Simulation summary

formula	space group	system	functional	remark	result	experiment
monoclinic Ta2WTi	C2/c	-	PET-OMAD-S (machine-learned potential)	-	atomic volume 17 Å3/atom	-
rhombohedral Bi2O2Te	R3m	2 GPa	HSE06@PBE	-	calculated band gap 0.6 eV	-
hexagonal CuRh	P-6m2	(0001) in-plane biaxial strain of -1%	DFT-PBEsol	-	cell parameter a 2.598 angstrom; c lattice constant 4.293 angstrom; crystallographic density D_x 11.02 g/cm3; mean nearest-neighbour distance 2.598 angstrom; shortest Rh nearest-neighbour distance 2.598 angstrom; longest Rh bond length in the first coordination shell 2.619 angstrom	-
ScGa2AlN4	P-42m	-	PET-MAD-S 1.6 (machine-learned potential)	-	lowest optical-branch frequency at the BZ center (negative for an imaginary mode) 195.2 cm⁻¹	-
orthorhombic ordered Sn0.5Si0.5O2	Cmmm	(001) in-plane biaxial strain of +0.8%	DFT-PBE	-	atomic volume 10 Å3/atom	-
trigonal CuI	P3m1	-	GFN1-xTB (tight binding)	doubtful: it relaxed to a cell whose proportions differ from the given one's by over 8%	atomic volume 29 Å3/atom	CuI (F-43m): volume = 29.08 Å³/atom (diffraction)
rock-salt YN	Fm-3m	-	DFT-PBE	-	Poisson's ratio ν_H in the Hill approximation 0.201; longitudinal wave speed c_L in a polycrystal 7.458 km s⁻¹; shear sound speed (polycrystalline) 4.562 km s⁻¹; θ_D from elastic constants 609.9 K	-
rhombohedral ordered YSc0.5Ga0.5N2	R3m	-	DFT (LDA)	-	m_e* 0.29 m_0	-